First-principles data

vdW-DF2 run on orthorhombic SiS2 [Ibam, no. 72] finished: formation enthalpy = -0.65 eV/atom [lab value: formation enthalpy -250 kJ/mol (298 K, thermochemical tables)]
revPBE run on HgSb4S8 [C2/c, no. 15] (remark: it relaxed far from the starting structure) finished: formation enthalpy = -0.18 eV/atom
PBE run on CaZn2P2 [P-3m1, no. 164] finished: formation enthalpy = -0.72 eV/atom
r²SCAN-L run on Pd2Si [P-62m] finished: formation enthalpy = -0.59 eV/atom [lab value: formation enthalpy -240.2 kJ/mol]
revPBE+D3 run on alpha-NaVO3 finished: formation enthalpy = -2.22 eV/atom [lab value: formation enthalpy -2.3751 eV/atom (298 K)]
PBE run on B2 YRh [Pm-3m] finished: formation enthalpy = -0.83 eV/atom [lab value: formation enthalpy -152 kJ/mol, or -0.789 eV/atom (298 K, high temperature calorimetry)]
BLYP run on 1T-NiTe2 [P-3m1] finished: formation enthalpy = -0.14 eV/atom [lab value: formation enthalpy -21 kcal/mol (298 K)]
revPBE+D3 run on rock-salt TaC finished: formation enthalpy = -0.68 eV/atom [lab value: formation enthalpy -0.7504 eV/atom (rock-salt, 298 K)]
LDA run on vysotskite (PdS) [P42/m, no. 84] finished: formation enthalpy = -0.47 eV/atom [lab value: formation enthalpy -18 kcal/mol (298 K)]
revPBE run on Cs2ZnGe3Te8 [P212121, no. 19] (remark: it relaxed far from the starting structure) finished: formation enthalpy = -0.45 eV/atom
PBE run on β-RuP4 [P-1, no. 2] finished: formation enthalpy = -0.47 eV/atom
r²SCAN, corrected for spin-orbit coupling run on CaTaO2N [Pmc21, no. 26] finished: formation enthalpy = -2.67 eV/atom
r²SCAN, corrected for spin-orbit coupling run on Heusler Co2TiSn finished: formation enthalpy = -0.37 eV/atom [lab value: formation enthalpy -154 kJ/mol (powder, 298 K, high-temperature direct synthesis calorimetry)]
optB86b-vdW run on KEuGeS4 [P21, no. 4] finished: formation enthalpy = -1.20 eV/atom
r²SCAN, corrected for spin-orbit coupling run on C14 YOs2 [P63/mmc, no. 194] finished: formation enthalpy = -0.36 eV/atom [lab value: formation enthalpy -74.4 kJ/mol (powder, direct synthesis calorimetry at 1473 K)]
PBEsol run on CsCl-type TlBr [Pm-3m, no. 221] finished: formation enthalpy = -0.77 eV/atom [lab value: formation enthalpy -173.2 kJ/mol, or -0.8975 eV/atom (298.15 K)]